How well do first-principles methods describe C6H6Cl2N2OPd (P21/c)?

Volume
- calculated, r2SCAN+rVV10: 11.79 Å³/atom
- lab: 12.25 Å³/atom (200 K, diffraction)